Computed values

Task: estimate the r2SCAN meta-GGA result for NaNdOsH6 (F-43m) (non-spin-polarized).
Answer: formation energy -0.58 eV per atom

Task: estimate the r2SCAN+rVV10 result for Ba2Zr7O16 (R-3).
Answer: volume 13.1 Å³ per atom

Q: What does r2SCAN meta-GGA give for ZrAl2 (Fd-3m)?
A: The formation energy is -0.60 eV per atom.
When ZrAl2 (P63/mmc) is measured, the formation enthalpy is -169 kJ/mol (give or take 0.023, at 298 K, by solution calorimetry).

Q: What does r2SCAN meta-GGA give for a neutral Vac_O center in RaRuO3 (Pm-3m)?
A: The change of the net moment by a vacancy is 0.57 μB.

Task: estimate the r2SCAN+rVV10 result for Ba5Cd2Sb4O2 (C2/m).
Answer: formation energy -1.56 eV per atom

Q: What does r2SCAN+U give for Cr4Sn3Ge(PO4)8 (Cm)?
A: The magnetic moment is 0.00 μB per atom.

Task: estimate the r2SCAN+rVV10 result for Zn2ScSbO6 (R3).
Answer: flatness of the equilibrium shape 1.07

Task: estimate the r2SCAN+rVV10 result for Bi2MgTiO6 (P21/c).
Answer: density 8.15 g/cm³, energy above competing phases 19 meV/atom and cohesive energy 5.20 eV/atom

Q: What does r2SCAN0 give for BaPdHf7O16 (P1) (remark: the magnetic order is undecided)?
A: The magnetic moment is 0.08 μB per atom.

Task: estimate the r2SCAN meta-GGA result for Sr3Co2O4Cl2 (I4/mmm).
Answer: volume 16.2 Å³ per atom

Task: estimate the r2SCAN meta-GGA result for the (101) surface of orthorhombic PtSi (Pnma) (remark: on (101), next to Pt).
Answer: barrier to splitting adsorbed H2S in r2SCAN 0.09 eV and transition-state energy for splitting H2S in r2SCAN -0.72 eV

Q: What does r2SCAN meta-GGA give for the Ni2SbTe (10-11) surface (P-6m2)?
A: The adsorption energy of H2O by r2SCAN is -0.15 eV, the adsorption energy of NH3 by r2SCAN is -0.44 eV and the adsorption energy of H2O less that of NH3 by r2SCAN is 0.294 eV.

Task: estimate the the study of adsorption in HSE06 (starting from r2SCAN's structures) result for the HfPt4 (1 2 1) surface (I4/m).
Answer: adsorption energy of H by HSE06 -0.68 eV, adsorption energy of S by HSE06 -1.76 eV and adsorption energy of H less that of S by HSE06 1.07 eV

Q: What does r2SCAN+D4 give for the orthorhombic BiSbSe3 (3 0 1) surface (Pnma)?
A: The surface energy is 0.27 J/m².

Q: What does HSE06+D3 give for Cu2ZnGeTe3Se (Cm)?
A: The volume is 24.8 Å³ per atom.

Q: What does r2SCAN meta-GGA give for the (20-23) surface of LaScCu4 (P6/mmm)?
A: The work function is 3.33 eV.